DFT results

TiAlCu3 (space group R-3m), R-3m order with 37% unlike pairs / DFT-r2SCAN (remark: doubtful: a label or description may not fit the structure that was computed) / energy relative to the R3m order with 57% unlike pairs: 32.66 meV/atom
zinc-blende CdS / PET-OMat-S (machine-learned potential) / volume: 26.1 Å³ per atom [experiment: volume 24.81 Å³/atom (diffraction)]